Computed values

tungsten manganese boride (W₂MnB₂) (No. 65), (041) facet by r²SCAN → E_vac − EF 4.63 eV
zinc-blende BeO by AFQMC on the volume (with the RPA's size correction and r²SCAN's curve) → AFQMC atomic volume 6.94 Å³/atom, auxiliary-field QMC bulk modulus B 225 GPa; vs experiment: BeO (P63mc): volume 6.90 Å³/atom (diffraction); BeO (wurtzite, P63mc): bulk modulus 222.83 GPa (298 K, isothermal, Hill average from single-crystal constants, ultrasonic pulse)